Within PET-OMat-S (machine-learned potential), Cu3PS2Se2 in C2, No. 5 (+4.5% shear strain between [100] and [010]) is found to have a min. optical phonon freq. at Γ (imag. as negative) of 57.96 1/cm. A two-dimensional crystal of carbon was studied in DFT (PBE), where its min. optical phonon freq. at Γ (imag. as negative) equals 870.4 1/cm. Within PET-OMat-S (machine-learned potential), CdNiTe2 in R-3m, No. 166 is found to have a min. optical phonon freq. at Γ (imag. as negative) of 59.02 1/cm. MgAl2 in P-3m1, No. 164 (on the lattice of CdAl2) was studied in r2SCAN meta-GGA, where its min. optical phonon freq. at Γ (imag. as negative) equals 122.7 1/cm. Within GFN1-xTB (tight binding), SnSi6Ge7 in R3m, No. 160 is found to have a min. optical phonon freq. at Γ (imag. as negative) of 28.25 1/cm. GaAl3As4 in Amm2, No. 38 (-2.4% biaxial strain in the (100) plane) was studied in DFT (PBEsol), where its min. optical phonon freq. at Γ (imag. as negative) equals 56.00 1/cm. titanium monosilicide in Cmmm, No. 65 (-2.4% uniaxial strain along [001]) was studied in DFT (PBE), where its min. optical phonon freq. at Γ (imag. as negative) equals 134.1 1/cm. Mg2ZnO3 in Immm, No. 71 was studied in DFT (PBE), where its min. optical phonon freq. at Γ (imag. as negative) equals 145.4 1/cm and its direction-averaged optical dielectric constant equals 3.812. Within DFT (PBE), α-quartz SiO2 in P3221 (-1.2% uniaxial strain along [0001]) is found to have a min. optical phonon freq. at Γ (imag. as negative) of 114.3 1/cm and a direction-averaged optical dielectric constant of 2.429. As measured, unstrained SiO2 (α-quartz, P3121) has an electronic permittivity of 2.4. Within DFT (PBE), 4H-silicon carbide in P6_3mc, No. 186 is found to have a min. optical phonon freq. at Γ (imag. as negative) of 190.9 1/cm, a direction-averaged optical dielectric constant of 7.125, an isotropically averaged refractive index n(λ → ∞) of 2.669 and a birefringence n∥ − n⊥ relative to the optic axis of 0.055. Experiment gives it an electronic permittivity of 6.78 (4H, along c) and a refractive index of 2.6 (4H, 300 K, approximate, below the gap and above infrared absorption bands). Experiment gives SiC (4-layer polytype, P63mc) a size of the birefringence of 0.0543 (doped, at 584 nm, interference fringes in a prism). CeY in R-3m, No. 166 was studied in PET-OMat-S (machine-learned potential), where its min. optical phonon freq. at Γ (imag. as negative) equals 55.98 1/cm. Within MACE-MPA-0 (machine-learned potential), Rh2AuAg in P2/m, No. 10 is found to have a min. optical phonon freq. at Γ (imag. as negative) of 59.74 1/cm. Within r2SCAN meta-GGA, MoAl2 in P4/mmm, No. 123 (-1.5% biaxial strain in the (001) plane) is found to have a min. optical phonon freq. at Γ (imag. as negative) of 161.5 1/cm. SnGeO4 in P2/c, No. 13 (-2.4% biaxial strain in the (100) plane) was studied in r2SCAN meta-GGA, where its min. optical phonon freq. at Γ (imag. as negative) equals 160.6 1/cm, its direction-averaged optical dielectric constant equals 4.110 and its isotropically averaged refractive index n(λ → ∞) equals 2.027. W2NiAl5 in P4/mmm, No. 123 was studied in MACE-MPA-0 (machine-learned potential), where its min. optical phonon freq. at Γ (imag. as negative) equals 84.06 1/cm. Within DFT (PBE), layered hexagonal AlN in P63/mmc (remark: doubtful) is found to have a min. optical phonon freq. at Γ (imag. as negative) of 232.7 1/cm. TaSi7C8 in R3m, No. 160 was studied in PET-MAD-S 1.6 (machine-learned potential), where its min. optical phonon freq. at Γ (imag. as negative) equals 71.97 1/cm. Within DFT (PBEsol), thorium ditelluride in Pnma, No. 62 is found to have a min. optical phonon freq. at Γ (imag. as negative) of 39.91 1/cm. KMgScN2 in P-4m2, No. 115 was studied in PET-OMAD-S+D3(BJ) (machine-learned potential), where its min. optical phonon freq. at Γ (imag. as negative) equals 52.27 1/cm. CdSiPSb in R3m was studied in PET-OMAD-S (machine-learned potential), where its min. optical phonon freq. at Γ (imag. as negative) equals 17.97 1/cm. Within SevenNet-0 (machine-learned potential), La2FeAlO6 in P4/mmm, No. 123 is found to have a min. optical phonon freq. at Γ (imag. as negative) of 37.45 1/cm. Within bond-order (force field), zinc-blende cadmium telluride in F-43m, No. 216 (+1.2% biaxial strain in the (001) plane) is found to have a min. optical phonon freq. at Γ (imag. as negative) of 181.5 1/cm. Within DFT (PBE), NbV in Cmmm, No. 65 (+0.75% shear strain between [100] and [001]) is found to have a min. optical phonon freq. at Γ (imag. as negative) of 141.6 1/cm. Within DFT (PBEsol), HfZn2Ge in P4/mmm, No. 123 is found to have a min. optical phonon freq. at Γ (imag. as negative) of 108.8 1/cm.